Simulation summary

S2 Zr1, atomically thin sheet, under an in-plane biaxial strain of -2% by PBE → ionization potential 6.32 eV
ordered Mg0.25Cd0.5Zn0.25O [No. 160] by PBEsol → formation enthalpy -1.51 eV per atom
Al1 In2 P3 [No. 119] by PBE → directionally averaged hole effective mass (harmonic mean) 0.202 m0, shear modulus (VRH average) 35.72 GPa, modulus of elasticity (Hill average) 90.98 GPa, elastic stiffness coefficient c11 122.8 GPa, elastic stiffness coefficient c12 28.04 GPa
ordered PtNiSi0.5Ge1.5 [No. 6], (001) plane strained biaxially by -3% by PET-OMat-S (machine-learned potential) → atomic volume 14.6 Å3/atom
MnP-type PtGe [Pnma], -2% uniaxial strain along [010] by PBE → unit-cell edge length a 5.880 Å, cell length b 3.668 Å, c-axis lattice parameter 6.227 Å, ρ 13.24 g/cm3, mean nearest-neighbor separation 2.517 Å, shortest Pt–neighbor distance in the first coordination shell 2.517 Å; vs lab value: PtGe (Pnma): a = 5.75, b = 3.72, c = 6.11 Å (powder, X-ray diffraction, on the paper's own axes)
FeCo6Pt7 [P4/mmm] by PBE → calculated E_gap 0.00 eV
Se [No. 221] by PBEsol → atomic volume 21.5 Å3/atom; vs lab value: Se (P21/c): volume = 30.28 Å³/atom (diffraction)
ordered Sn0.25Ge0.5Si0.25O2 [No. 47] by r2SCAN → calculated smallest valence-to-conduction band gap at the same k-point 2.475 eV